Calculated properties

rhombohedral LiF$_2$H (#166), +3% isotropic strain within the (11$\bar{2}$0) plane / HSEsol / calculated minimum direct energy gap: 10.31 eV
monoclinic C$_5$H$_5$F$_3$Zr (#11), at a pressure of 1.5 GPa / rVV10 / calculated minimum direct energy gap: 4.131 eV
triclinic Ag$_2$Zn$_2$AlGaSe$_6$ (#1) / GGA-PBEsol / calculated minimum direct energy gap: 0.288 eV
monoclinic Ge$_6$Se$_5$Te (#12) / r²SCANh / calculated minimum direct energy gap: 0.466 eV
trigonal Al$_2$SeS (#164) / HSE06@PBE / calculated minimum direct energy gap: 3.139 eV
C12H12N2Te2 (P-1), at 6 GPa / HISS / calculated minimum direct energy gap: 2.014 eV / m$_h$* (harmonic average over directions): 0.776 m₀
triclinic C$_8$H$_7$BrO$_2$Ru (#2), at a pressure of 4 GPa / HSEsol / calculated minimum direct energy gap: 3.636 eV
LaLiF4 (P4/mmm) / DD-r²SCANH / calculated minimum direct energy gap: 11.93 eV
PbTi2SnO6 (Amm2) / HSE / calculated minimum direct energy gap: 2.598 eV
monoclinic C$_6$H$_6$ClNO (#4) / DFT-LDA / calculated minimum direct energy gap: 3.426 eV
CsBiSe2 (R3m) / DFT-LDA / calculated minimum direct energy gap: 1.201 eV
tetragonal SrHfO3 (I4/mcm), -0.75% uniaxial strain along [110] / r²SCAN0 / calculated minimum direct energy gap: 6.832 eV; vs measured: SrHfO3 (Pnma): band gap 6.1 eV (film, spectroscopic ellipsometry)
trigonal In$_5$Ga$_2$AlN$_8$ (#156), sheared by +2.25% between the [1$\bar{1}$00] and [11$\bar{2}$0] axes / GGA-PBEsol (remark: doubtful: the gap is so narrow that the bands may be crossed or inverted) / calculated minimum direct energy gap: 0.112 eV
rhombohedral CdH$_{12}$TeO$_9$ (#146) / DD-RSH-CAM / calculated minimum direct energy gap: 7.695 eV
PbZnOTe (P63mc) / HSE / calculated minimum direct energy gap: 2.682 eV
cubic potassium hexabromostannate(IV) (#225) / r²SCAN / calculated minimum direct energy gap: 1.609 eV
monoclinic B$_2$SbAs (#8), +3% [100] uniaxial strain / HSE / calculated minimum direct energy gap: 1.134 eV / m$_h$* (harmonic average over directions): 0.279 m₀ / strain energy per atom: 11.08 meV per atom / uniaxial normal stress (compression negative): 7.469 GPa
orthorhombic Ba$_2$CdAs$_2$ (#72), sheared by +3% between the [001] and [010] axes / GGA-PBEsol / calculated minimum direct energy gap: 0.750 eV
cubic magnesium telluride (#225), +1% [001] uniaxial strain / M11 / calculated minimum direct energy gap: 7.720 eV / median of the energy distribution of optical transitions: 10.35 eV; vs measured: unstrained MgTe (F-43m): band gap 3.5 eV (quoted in the Experimental column of Table 1)
tetragonal CFN (#107), at a pressure of 4 GPa / optB88-vdW / calculated minimum direct energy gap: 6.316 eV
cubic lanthanum pyrosilicate (#227) / HSE / calculated minimum direct energy gap: 5.781 eV
orthorhombic CaAg$_2$GeO$_4$ (#23) / HSE (remark: doubtful) / calculated minimum direct energy gap: 1.630 eV
tetragonal Ag$_5$HCl$_4$ (#139), in the Na$_5$HCl$_4$ lattice / GW (G0W0 from r²SCAN) / calculated minimum direct energy gap: 2.275 eV
hexagonal CaCdOS (#186), +0.5% [0001] uniaxial strain / SCAN / calculated minimum direct energy gap: 2.147 eV
monoclinic Rb$_6$H$_4$ClF (#12) / GGA-PBEsol / calculated minimum direct energy gap: 3.104 eV
monoclinic Ca$_4$SbBr$_5$ (#12), +1.5% [010] uniaxial strain / HSE / calculated minimum direct energy gap: 2.319 eV / m$_h$* (harmonic average over directions): 0.590 m₀ / strain energy per atom: 0.960 meV per atom / uniaxial normal stress (compression negative): 0.592 GPa
triclinic Li$_2$HPS$_4$ (#1), -3% [100] uniaxial strain / r²SCANh / calculated minimum direct energy gap: 3.668 eV
tetragonal Cs$_5$AuO$_2$Te (#123) / GGA-PBEsol / calculated minimum direct energy gap: 1.236 eV
monoclinic C$_2$H$_8$FN$_4$O$_4$P (#9), -0.5% [001] uniaxial strain / HSE06+D3 / calculated minimum direct energy gap: 6.698 eV / strain energy per atom: 0.007 meV per atom / uniaxial normal stress (compression negative): -0.044 GPa
orthorhombic Au$_2$CdSiSe$_4$ (#31) / HSE / calculated minimum direct energy gap: 2.052 eV / median of the energy distribution of optical transitions: 5.332 eV
Ruddlesden-Popper distrontium titanate (#139) / PBEsol+U / calculated minimum direct energy gap: 2.438 eV
rhombohedral BeCd$_3$S$_2$Se$_2$ (#160) / evGW@r²SCAN / calculated minimum direct energy gap: 2.301 eV